Zn<sub>2</sub>SbNi<sub>3</sub>O<sub>8</sub> [R-3m] / r2SCAN meta-GGA (remark: not the ground state) / polycrystalline transverse sound velocity 3.343 km/s / Debye temperature derived from elastic moduli 507.1 K
CrPt<sub>4</sub>AuP [P4/mmm] / r2SCAN meta-GGA / volume 15.5 Å3/atom
chalcopyrite ZnGeAs2 [I-42d], at 0.5 GPa / DFT (PBEsol) / lattice parameter a 5.647 Å / lattice parameter c 11.17 Å / mass density 5.366 g/cm3 / mean nearest-neighbour (NN) spacing 2.434 Å / ⟨d⟩ from the Zn site to its 4 NNs 2.432 Å; vs experimental value: ZnGeAs2 (I-42d) at ambient pressure: a = 5.671, c = 11.153 Å (experimental value quoted from earlier work); ZnGeAs2 (chalcopyrite, I-42d) at ambient pressure: density = 5.32 g/cm³
Au<sub>2</sub>ZnSiS<sub>2</sub>Te<sub>2</sub> [C2] / HSE06 hybrid DFT / calculated band-gap energy 2.04 eV
AuAlO<sub>2</sub> [I-42d] / MACE-MPA-0 (machine-learned potential) / volume 13.3 Å3/atom
CuCrTe<sub>2</sub> [R-3m] / SevenNet-0 (machine-learned potential) / volume 27.1 Å3/atom
Nb<sub>3</sub>Se [Pm-3n], in the Nb<sub>3</sub>Te lattice / HSE06 hybrid DFT / density of states N(E) averaged over approximately E<sub>F</sub> ± 0.2 eV 0.506 states/eV per atom
In<sub>3</sub>Al<sub>3</sub>P<sub>2</sub>As<sub>4</sub> [P3m1] / PBEsol+D3(BJ) / electron effective mass 0.07 m0
Bi2YInO6 [Pc], -1.2% biaxial strain in the (001) plane / r2SCAN meta-GGA (remark: doubtful) / hole conductivity effective mass (directional harmonic mean) 2.224 m0
BaNdPt<sub>4</sub> [F-43m] / r2SCAN meta-GGA / volume 20.2 Å3/atom
Ni [R-3m] / DFT-LDA / net magnetization 0.60 μB per atom; vs experimental value: Ni (Fm-3m): saturation moment per atom = 0.606 μB (at absolute zero)
LuAgMo2O8 [P-3m1], at 15 GPa / r2SCAN meta-GGA / hole conductivity effective mass (directional harmonic mean) 3.183 m0
Mg<sub>2</sub>Cd<sub>2</sub>TeSe<sub>3</sub> [Cm] / HSE06 hybrid DFT / relative energy vs. C2 ordering 0.720 meV per atom
graphite (C) [P63/mmc], +1.5% uniaxial strain along [1-100], other dimensions held / HISS / calculated band-gap energy 0.00 eV; vs experimental value: unstrained C (graphite, P63/mmc): band gap = 0.0 eV (0 K)
HfTi<sub>2</sub>Pt<sub>4</sub>Sb<sub>4</sub> [Ama2] / HSE06 hybrid DFT / mass density 10.81 g/cm3 / mean nearest-neighbour (NN) spacing 2.622 Å / lattice parameter a 8.801 Å / cell length b 8.800 Å / lattice parameter c 12.23 Å
Al<sub>3</sub>B<sub>2</sub>P<sub>5</sub> [I-4m2] / B1WC / calculated minimum direct band gap 1.452 eV
NiOF<sub>3</sub> [C2/m], uniaxially strained by -1.6% along [010] / r2SCAN+rVV10 / d<sub>max</sub> from F to its first coordination shell 2.021 Å / average Poisson strain 0.530 %
Zr<sub>3</sub>TiS<sub>8</sub> [P-43m] / MACE-MPA-0 (machine-learned potential) / formation energy from the elements -1.24 eV/atom
PbSrTi<sub>2</sub>O<sub>6</sub> [P4/mmm], at a pressure of 4 GPa / mBJ (remark: doubtful) / electron effective mass 0.82 m0
VPt [P4/mmm] / DFT (PBEsol) / density of states N(E) averaged over approximately E<sub>F</sub> ± 0.2 eV 0.701 states/eV per atom / mean Fermi speed 4.536 10⁵ m/s
γ-PdCl<sub>2</sub> / LDA (VWN) / calculated band-gap energy 0.40 eV
Cr3GaHfSe8 [R3m], spins parallel / r2SCAN meta-GGA / net magnetization 0.69 μB per atom
Y<sub>2</sub>ScAlN<sub>4</sub> [C2/m], uniaxially strained by -1% along [010] / SCAN / calculated minimum direct band gap 1.632 eV
TaAu [P4/mmm] / HSE12s / bulk modulus B<sub>0</sub> 210 GPa
Mg<sub>3</sub>Co<sub>4</sub>Ga [P4/mmm] / DFT (PBEsol) / polycrystalline transverse sound velocity 3.242 km/s / Debye temperature derived from elastic moduli 458.1 K
MnAl<sub>6</sub>Ga<sub>2</sub> [P-62m] / MACE-MPA-0 (machine-learned potential) (remark: without LO-TO splitting) / highest-frequency Γ mode without LO–TO splitting 298 1/cm
RuCu<sub>2</sub>O<sub>5</sub> [I4mm] / DFT-LDA / density of states N(E) averaged over approximately E<sub>F</sub> ± 0.2 eV 0.310 states/eV per atom
C<sub>5</sub>H<sub>3</sub>I<sub>2</sub>N [Fmm2], at a pressure of 1 GPa / DFT-LDA / electron effective mass 0.73 m0
WAu<sub>5</sub> [P-62m], ε<sub>biax</sub> = +2.4% in the (0001) plane / HSE06 hybrid DFT / density of states N(E) averaged over approximately E<sub>F</sub> ± 0.2 eV 0.342 states/eV per atom
B2 PdAl [Pm-3m], +0.5% uniaxial strain along [111] / HSE06 hybrid DFT / volume 14.2 Å3/atom
Zn2ScPd3 [P4/mmm] / vdW-DF-C09 / calculated band-gap energy 0.00 eV
V2FeCo3 [C2] / PET-OMat-S (machine-learned potential) / wavenumber of the lowest-lying optical phonon at the Brillouin zone centre (negative if imaginary) 100.2 1/cm